First-principles data

Hf3 O8 Sn1 in P-43m, No. 215 was studied in DFT-LDA, where its volume equals 10.7 Å3/atom. Ge1 O6 Pb1 Ti2 in P4/mmm, No. 123 (external pressure of 20 GPa) was studied in DFT-LDA, where its m_h* (harmonic average over directions) equals 0.370 m0. IrCuAl2 in P4/mmm (at 8 GPa) was studied in LAK, where its D(E) averaged from about 0.2 eV below to about 0.2 eV above E_F equals 0.244 states/eV per atom and its mean Fermi velocity ⟨v_F⟩ equals 7.057 10⁵ m/s. InS in P63/mmc was studied in DFT-LDA, where its calculated band gap E_g equals 0.55 eV. Experiment gives InS (orthorhombic, Pnnm) a band gap of 2.07 eV (4.2 K). SnSi5 in P21/m (+2% biaxial strain in the (001) plane) was studied in r2SCAN meta-GGA, where its volume equals 22.9 Å3/atom. ordered MnS0.5Se0.5 in C2/m, No. 12 (+1.6% uniaxial deformation along [001]) was studied in HSE06 hybrid DFT, where its largest local spin magnetic moment μ_spin equals 4.393 μB. Within DFT-LDA, t-Te (remark: doubtful) is found to have a G_H of 26.45 GPa, a Hill Young's modulus E_H of 65.59 GPa, an elastic modulus C11 of 62.27 GPa, an elastic modulus C12 of 15.49 GPa, an elastic modulus C13 of 38.32 GPa and an elastic modulus C33 of 97.77 GPa. Measurements on it find a shear modulus of 16.7 GPa (A8), a Young's modulus of 41 GPa, a C11 of 34.4 GPa (trigonal, single crystal, 298 K), a C12 of 8.6 GPa (trigonal, adiabatic), a C13 of 25.7 GPa (trigonal, single crystal, 298 K) and a C33 of 70.8 GPa (trigonal, single crystal, 298 K). Bi in P4/nmm, No. 129 (external pressure of 1 GPa) was studied in DFT (PBEsol), where its volume equals 32.6 Å3/atom. Measurements on Bi (R-3m) at ambient pressure find a volume of 34.99 Å³/atom (4 K, diffraction). C3 N1 Sc5 in P6_3mc, No. 186 (external pressure of 6 GPa) was studied in MACE-MPA-0 (machine-learned potential), where its volume equals 14.5 Å3/atom. Ge3 Si2 Sn1 in P3m1, No. 156 ((11-20) biaxial strain, ε = -0.8%) was studied in GFN1-xTB (tight binding), where its strain energy per atom equals 1.222 meV atom⁻¹ and its average in-plane normal stress (+ tensile, − compressive) equals -0.963 GPa. Within DFT (PBE), Ba1 Mn2 O6 Sr1 in P-6m2, No. 187 (+1.2% uniaxial deformation along [1-100]) (remark: not the ground state; doubtful: the gap is so narrow that the bands may be inverted) is found to have a m_h* (harmonic average over directions) of 3.063 m0. CdI2-type HfSe2 ((0001) biaxial strain, ε = -1.5%) was studied in DFT-LDA (remark: without LO-TO splitting), where its ω_max(Γ) equals 226 cm⁻¹. InGaAlP3 in P63mc was studied in r2SCAN meta-GGA, where its v_t (polycrystal) equals 3.432 km s⁻¹ and its Debye temperature derived from elastic moduli equals 404.8 K. Within HSE06+D3(BJ), wurtzite AlN is found to have a calculated band gap E_g of 5.56 eV. Measurements on AlN (P63mc) find a band gap of 6.2 eV (wurtzite, 298 K). Within MACE-MPA-0 (machine-learned potential), S8 Ta1 Ti2 V1 in Cmm2, No. 35 ((100) in-plane biaxial strain of +1.5%, no out-of-plane cell relaxation) is found to have a strain energy per atom of 4.733 meV atom⁻¹ and an average in-plane normal stress (+ tensile, − compressive) of 2.500 GPa. Within PET-MAD-S 1.6+D3(BJ) (machine-learned potential), Al1 Ga3 In3 P7 in R3m, No. 160 is found to have a lowest zone-centre optic mode frequency (negative when imaginary) of 34.94 cm⁻¹. As2AlB3N6 in P3m1 was studied in r2SCAN+D4, where its calculated band gap E_g equals 0.00 eV. Within revPBE, L12 Ag3Au in Pm-3m is found to have a volume of 18.3 Å3/atom. Within DFT (PBEsol), Ag1 Cl2 Cu1 in R-3m, No. 166 is found to have a cell parameter a of 3.581 Å, a cell parameter along the c axis of 19.17 Å, a D_calc of 5.670 g/cm³ and a mean nearest-neighbour (NN) spacing of 2.555 Å. Within DFT-LDA, Li1 O3 Ta1 in Pnma, No. 62 is found to have a calculated lowest direct bandgap of 2.349 eV. Experimentally, Li1 O3 Ta1 (R3c) has a smallest direct gap of 4.9 eV (298 K). ordered Hf0.75Ti0.25Se2 in C2/m, No. 12 was studied in DFT (PBE) (remark: doubtful: it includes the strain energy of another functional's geometry), where its ΔH_f equals -1.10 eV atom⁻¹. Within rev-vdW-DF2, Se1 Te7 V2 W2 in Pm, No. 6 (in the unit cell of W2Mo2SeTe7) is found to have a calculated band gap E_g of 0.00 eV. Within DFT-LDA, wurtzite AlSb is found to have a volume of 28.4 Å3/atom. Measurements on AlSb (F-43m) find a volume of 28.86 Å³/atom (diffraction). Within DFT (PBEsol), B2 TaRu in Pm-3m, No. 221 is found to have a volume of 15.5 Å3/atom. Experiment gives it a volume of 16.19 Å³/atom (diffraction). Within DFT (PBE), V2Nb4C3 in P-3m1 is found to have a ΔH_f of -0.49 eV atom⁻¹. 10H-SiC in P3m1, No. 156 (external pressure of 5 GPa) was studied in GFN1-xTB (tight binding), where its m_h* (harmonic average over directions) equals 1.047 m0. Experiment gives SiC (α, hexagonal, P63mc) at ambient pressure a hole mass of 1 m_e. silver subfluoride (Ag2F) in P-3m1 was studied in r2SCAN meta-GGA, where its D(E) averaged from about 0.2 eV below to about 0.2 eV above E_F equals 0.112 states/eV per atom, its G_H equals 21.53 GPa, its Hill Young's modulus E_H equals 60.11 GPa, its elastic modulus C11 equals 113.0 GPa, its elastic modulus C12 equals 67.72 GPa and its elastic modulus C13 equals 85.05 GPa. Ag1 Co2 Cu2 in R-3m, No. 166 was studied in DFT (PBE), where its net spin moment equals 0.67 Bohr magnetons per atom. Within DFT (PBEsol), Al3 In1 Mg2 O8 in R-3m, No. 166 ((10-10) biaxial strain, ε = -3%) is found to have a strain energy per atom of 21.23 meV atom⁻¹ and an average in-plane normal stress (+ tensile, − compressive) of -10.93 GPa. Ba1 O6 Ru2 Sr1 in Amm2, No. 38 ((100) biaxial strain, ε = -1.5%) was studied in DFT (PBE), where its D(E) averaged from about 0.2 eV below to about 0.2 eV above E_F equals 0.636 states/eV per atom, its spin polarisation in the vicinity of the Fermi level equals -8.53 %, its largest local spin magnetic moment μ_spin equals 0.263 μB, its strain energy per atom equals 5.553 meV atom⁻¹ and its average in-plane normal stress (+ tensile, − compressive) equals -4.391 GPa. Within HSE06 hybrid DFT, Hf2 O8 Ti1 Zr1 in Pmm2, No. 25 (external pressure of 5 GPa) is found to have a calculated band gap E_g of 3.85 eV. N6 Nb5 V1 in P-6m2, No. 187 was studied in DFT (PBE), where its volume equals 10.4 Å3/atom.